| formula | space group | case | theory | remark | result | experimental value |
|---|---|---|---|---|---|---|
| Sb2Se2Te | R-3m | +1% biaxial strain in the (0001) plane | PBE+D3(BJ) | without LO-TO splitting | highest-frequency Γ mode without LO–TO splitting 188 1/cm | - |
| SnNiAg2 | F-43m | - | PBEsol | - | mean density of states in a window of roughly ±0.2 eV centred on EF 0.419 states/eV per atom; ⟨vF⟩ 7.975 10⁵ m/s | - |
| Mo2HfN3 | P-3m1 | - | PET-OMAD-S (machine-learned potential) | - | min. optical phonon freq. at Γ (imag. as negative) 119.2 1/cm | - |
| AlBNSb | Cm | -2.25% uniaxial strain along [010], other dimensions held | r2SCAN | - | mean density of states in a window of roughly ±0.2 eV centred on EF 0.260 states/eV per atom; strain energy per atom 6.266 meV/atom; uniaxial stress (+ tensile, − compressive) -5.219 GPa | - |
| CuScSi2O6 | C2/c | - | PBEsol | - | crystal density 3.121 g cm⁻³; average nearest-neighbor distance 1.677 Å; lattice parameter along the a axis 10.59 Å; lattice constant b 11.45 Å; c-axis length 5.001 Å; conventional unit-cell parameter β 113.8 ° | - |
| FeC2N2S2 | P-1 | - | rVV10 | - | volume per atom 15.6 Å³/atom | FeC2N2S2 (C2/m): volume 16.92 Å³/atom (10 K, diffraction) |
| Al3NAsSb | P3m1 | - | PBEsol | - | min. optical phonon freq. at Γ (imag. as negative) 41.40 1/cm | - |
| TiSiC2 | P3m1 | +2% biaxial strain in the (0001) plane | PBE | - | min. optical phonon freq. at Γ (imag. as negative) 207.2 1/cm | - |